Computed values

We ran DFT-r2SCAN on lithium cadmium tin bromide (Li2CdSnBr6) (R3, #146) (-0.75% equibiaxial strain in (10-10)) (remark: without LO-TO splitting) and found that its highest-frequency Γ mode without LO–TO splitting is 233 cm^-1.

We ran DFT-PBEsol on magnesium cadmium oxide (Mg2CdO3) (P-3m1, #164) (under 2 GPa) and found that its atomic volume is 10.5 Å³ per atom.

When intermetallic AuNi7 (Fm-3m, #225) is calculated with DFT-PBEsol, the lowest optical-branch frequency at the BZ center (negative for an imaginary mode) is 104.7 cm^-1.

We ran DFT-r2SCAN on In3Ga2AsSb4 (R3m) and found that its a-axis length is 4.456 Å, its cell parameter along the c axis is 54.63 Å, its density is 5.546 g/cm3, its mean nearest-neighbour distance is 2.668 Å, its d_min(In–first shell) is 2.701 Å and its largest In–ligand distance in the first coordination shell is 2.846 Å.

When 2-MnP4 (P-1, #2) (+2% equibiaxial strain in (010)) is calculated with DFT-r2SCAN, the strain energy is 13.44 meV atom⁻¹ and the average of the two in-plane principal stresses (tension taken as positive) is 7.076 GPa.

We ran DFT-r2SCAN on CuAsS (P-3m1, #164) (under biaxial strain of -2.4% in the (10-10) plane, other dimensions fixed) and found that its mean nearest-neighbour distance is 2.223 Å, its d_min(S–first shell) is 2.139 Å and its largest S–ligand distance in the first coordination shell is 2.227 Å.

When ScZrTi2Bi2 (I4mm) is calculated with MACE-MPA-0 (machine-learned potential), the atomic volume is 22.1 Å³ per atom.

When ZnCdSe2 (P-4m2) is calculated with DFT-HSE06, the theoretical band-gap energy is 1.77 eV. In experiments on ZnCdSe2 (alloy, F-43m), the band gap is 2.1 eV (experimental value quoted from Adachi's 2009 compilation).